Simulation summary

GGA-PBEsol gives ordered SrHf₀.₅Ti₀.₅O₃ (Amm2, #38) (biaxially strained by -2.4% in the (010) plane) a volume of 12.5 Å³/atom.
LDA predicts that Sr₂In₂AlPb intermetallic (P3m1, #156) (+2.4% [1-100] uniaxial strain) has a volume of 28.0 Å³/atom.
GGA-PBE gives the scandium bismuth aluminum oxide ScBiAl₂O₆ (R3, #146) (biaxially strained by +3% in the (0001) plane) a volume of 11.2 Å³/atom.
GGA-PBE gives Cr₂CN (P4/mmm, #123) (remark: not the ground state) a volume of 8.7 Å³/atom.
MACE-MPA-0 (machine-learned potential) predicts that Mg5ZnSe6 (C2/m) has a volume of 20.6 Å³/atom.
GGA-PBE gives Al₂GaPAs₂ (P3m1, #156) (+1% [0001] uniaxial strain) a volume of 22.9 Å³/atom.
CHGNet 0.3.0 (machine-learned potential) gives AgCrSeTe (R3m) (at 4 GPa) a volume of 24.0 Å³/atom.
GGA-PBEsol gives ordered Mg₀.₂₅Cd₀.₅Zn₀.₂₅O (P3m1, #156) a volume of 13.9 Å³/atom.
As measured, PtSi (Pnma) has a volume of 14.95 Å³/atom (diffraction). PET-OMat-S (machine-learned potential) predicts that the platinum silicide PtSi (P2₁3, #198) has a volume of 15.4 Å³/atom.
GGA-PBEsol gives AgAuCuSn intermetallic (P3m1, #156) (biaxially strained by -3% in the (0001) plane) a volume of 18.7 Å³/atom.
In experiments on unstrained BaB6 (Pm-3m), the volume is 11.11 Å³/atom (diffraction). revPBE+D3(BJ) predicts that the barium boride BaB₆ (Pm-3m, #221) (biaxially strained by -1.5% in the (111) plane) has a volume of 10.6 Å³/atom.
Experiment gives unstrained RuTi (Pm-3m) a volume of 14.42 Å³/atom (diffraction). r²SCAN gives B2 RuTi (Pm-3m, #221) (biaxially strained by +1.6% in the (110) plane) a volume of 14.7 Å³/atom.
vdW-DF-cx predicts that CoAuSn₈ intermetallic (C222, #21) has a volume of 24.1 Å³/atom.
r2SCAN+D3(BJ) predicts that ordered GaSe₀.₇₅S₀.₂₅ (P3m1, #156) has a volume of 23.7 Å³/atom.
Experimentally, Pd2Si (P-62m) at ambient pressure has a volume of 13.94 Å³/atom (diffraction). LDA predicts that Pd2Si (P63/mmc) (at 20 GPa) has a volume of 12.5 Å³/atom.
MACE-MPA-0 (machine-learned potential) predicts that In3GaO6 (R3) has a volume of 12.3 Å³/atom.
PET-MAD-S 1.6 (machine-learned potential) predicts that Ag₂NiSn intermetallic (F-43m, #216) has a volume of 16.4 Å³/atom.
MACE-MPA-0+D3(BJ) (machine-learned potential) gives the yttrium cadmium selenide Y₂CdSe₄ (P3m1, #156) (P3m1-ordered, unlike-pair fraction 50%) a volume of 33.6 Å³/atom.
GGA-PBEsol predicts that Hf2VNbN4 (P-6m2) has a volume of 10.4 Å³/atom.
GGA-PBE gives the lanthanum yttrium scandium oxide LaYSc₂O₆ (P-3m1, #164) a volume of 14.5 Å³/atom.
GGA-PBEsol gives TaOTe (Pmn2₁, #31) (P = 7.5 GPa) a volume of 16.7 Å³/atom.
Experimentally, SnSe2 (P-3m1) has a volume of 25.64 Å³/atom (diffraction). LDA gives 1T-SnSe₂ (P-3m1, #164) a volume of 24.7 Å³/atom.
GGA-PBE gives SrZrN2 (R-3m) a volume of 14.7 Å³/atom.
Experiment gives Sb2Te3 (R-3m) a volume of 31.24 Å³/atom (diffraction). LDA predicts that β-Sb2Te3 (C2/m) has a volume of 31.1 Å³/atom.
In experiments on MgMn2O4 (I41/amd), the volume is 10.88 Å³/atom (diffraction). r²SCAN gives the magnesium manganese oxide MgMn₂O₄ (I4₁/a, #88) (remark: not the ground state) a volume of 10.8 Å³/atom.
GGA-PBEsol predicts that W2MoS6O3 (Cmmm) has a volume of 22.6 Å³/atom.
r²SCAN gives Pb₃SSe₂ (C2/m, #12) (biaxially strained by +2.4% in the (001) plane) a volume of 29.2 Å³/atom.
GGA-PBE predicts that hexagonal MgCsCl₃ (biaxially strained by +1% in the (0001) plane) has a volume of 30.6 Å³/atom.
In experiments on PbBaO3 (C2/m), the volume is 15.47 Å³/atom (diffraction). GGA-PBEsol gives cubic PbBaO₃ a volume of 15.7 Å³/atom.
As measured, MnO (Fm-3m) has a volume of 10.97 Å³/atom (diffraction). SevenNet-0 (machine-learned potential) predicts that the manganese oxide MnO (I-4m2, #119) (remark: doubtful: it relaxed to a cell whose proportions differ from the given one's by over 8%) has a volume of 14.2 Å³/atom.
GGA-PBEsol predicts that Cu₅NiSn₂ intermetallic (Amm2, #38) has a volume of 13.6 Å³/atom.
GGA-PBEsol gives ordered Ga₁.₅Al₀.₅NSb (Cmm2, #35) a volume of 18.4 Å³/atom.